First-principles data

According to HSE06, pyrophanite (manganese(II) titanate) in R-3, #148 ((0001) biaxial strain, ε_∥ = -4.5%, ε_⊥ = 0) has a calculated smallest direct gap of 2.528 eV and a maximum local spin moment of 4.397 μ_B. When unstrained MnTiO3 (R-3) is measured, the ordered moment is 4.529 μB (for Mn, 5 K, neutron powder diffraction).